crystal	space group	system	theory	remark	result	measured
PdMgSr	#62	(101)-oriented surface	DFT (r2SCAN)	-	specific surface energy 0.64 J m⁻²	-
HfSe	P-6m2	-	r2SCAN+rVV10	-	K0 141 GPa	-
MgZn2S3	Fdd2	-	DFT (r2SCAN)	-	magnetic moment per atom 0.00 μB/atom	-
Ta₁₆ScBa₇O₄₈	#8	-	B3LYP	the magnetic order is undecided	magnetic moment per atom 0.01 μB/atom	-
Sn₃CdAg₂Se₈	#166	-	r2SCAN+rVV10	-	ΔHf -0.40 eV/atom	-
MgHg2Te2S	Cmc21	-	r2SCAN+rVV10	-	density 6.48 g/cm^3; formation energy with respect to competing phases 137 meV/atom; crystal binding energy relative to isolated atoms 2.43 eV/atom	-
bismuth niobate	#52	-	r2SCAN+rVV10	-	atomic volume 13.8 Å^3/atom	volume 13.83 Å³/atom (diffraction)
Co₂MgDy₂	#71	-	DFT (r2SCAN)	-	mean E_vac for a set of vacancies 1.81 eV	-
Zr₆Bi₇PrO₂₄	#1	-	HSE06 with spin-orbit coupling where it matters, at 300 K	without spin-orbit coupling	density of states effective mass for electrons mde with the HSE06 hybrid functional 0.74 m_e	-
Mg3In2Cl8	C2/m	-	r2SCAN+rVV10	-	density 2.79 g/cm^3; formation energy with respect to competing phases 38 meV/atom; crystal binding energy relative to isolated atoms 3.45 eV/atom	-
In₂TaTi₃	#123	-	DFT (r2SCAN)	-	atomic volume 18.6 Å^3/atom	-
FeBiSr₂Se₅	#62	neutral bismuth vacancy (V_Bi)	r2SCAN+rVV10	-	total magnetic moment change ΔM upon vacancy formation 1 Bohr magnetons	-
GaV₃C	#63	(130)-oriented surface	DFT (r2SCAN)	-	workfunction 4.71 eV	-
Zr₅Si₄	#62	(101)-oriented surface	DFT (r2SCAN)	-	workfunction 3.85 eV	-
Mg2V2O7	P-1	-	DFT (r2SCAN)	-	K0 96 GPa	-
ZnAlPS	R3m	(01-18) surface	DFT (r2SCAN)	-	specific surface energy 0.82 J m⁻²	-
B2 YIn	Pm-3m	(110) surface	DFT (r2SCAN)	on (110), next to Y	DFT-r2SCAN reaction barrier for H₂ dissociation starting from the free molecule and clean surface 0.048 eV	-
NiMn₁₅Ca₈Sb₁₆	#8	-	r2SCAN+rVV10	-	density 5.11 g/cm^3; formation energy with respect to competing phases 35 meV/atom; crystal binding energy relative to isolated atoms 3.58 eV/atom; total DOS at the Fermi energy 0.13 per eV per atom	-
Sr₂TeS	#166	-	DFT (r2SCAN)	-	magnetic moment per atom 0.00 μB/atom	-
NiAsO₃	#162	element: O	r2SCAN+U	-	surface oxygen vacancy formation energy 1.08 eV	-
hexagonal diamond silicon	-	-	DFT (r2SCAN)	-	density 2.32 g/cm^3; formation energy with respect to competing phases 13 meV/atom; crystal binding energy relative to isolated atoms 4.66 eV/atom	Si (Fd-3m): cohesive energy 439 kJ/mol (standard atomisation enthalpy); Si (diamond type, Fd-3m): density 2.33 g/cm³
ZnPd₇Ca₂P₃	#119	-	DFT (r2SCAN)	-	density 7.53 g/cm^3; formation energy with respect to competing phases -12 meV/atom; crystal binding energy relative to isolated atoms 4.26 eV/atom; total DOS at the Fermi energy 0.32 per eV per atom	-
GeSiSe₃	#12	-	r2SCAN+D4	-	ΔHf -0.34 eV/atom	-
ZrCu₂K₂Te₄	#42	-	r2SCAN+rVV10	-	ΔHf -0.77 eV/atom	-
rock-salt MgS	Fm-3m	neutral Mg vacancy	DFT (r2SCAN)	-	total magnetic moment change ΔM upon vacancy formation 0.00 Bohr magnetons	-
CaHf4N6	Cmcm	-	hybrid DFT (HSE06)	-	atomic volume 12.7 Å^3/atom	-
Al₂Pd₁₃	#12	-	DFT (r2SCAN)	the magnetic order is undecided	maximum local magnetic moment 0.08 Bohr magnetons; Js 0.03 T; magnitude of the spin polarisation P at the Fermi energy 14 %; E(lowest non-FM order) − E(FM) 0.0 meV per magnetic atom	-
NbO(PO4)	P4/n	(001) surface	DFT (r2SCAN)	-	specific surface energy 0.40 J m⁻²	-
TaInF₆	#225	-	r2SCAN+rVV10	-	magnetic moment per atom 0.00 μB/atom	-
Zr3PbC	Pm-3m	(100) surface, slab: large	DFT (r2SCAN)	-	r²SCAN ΔE_ads(O) -3.701 eV	-
Zr3Hg	Pm-3n	(221) surface	DFT (r2SCAN)	-	specific surface energy 1.89 J m⁻²	-
HfSiO4	I41/amd	-	r2SCAN+rVV10	-	elongation of the equilibrium crystal habit 1.38; flatness of the Wulff construction 1; fraction of the Wulff shape covered by the predominant {hkl} family 50 %; surface energy weighted by Wulff facet area fractions 1.65 J m⁻²; ΔEf (5 nm particle) -3.363 eV/atom; Wadell sphericity of the Wulff polyhedron 0.90	-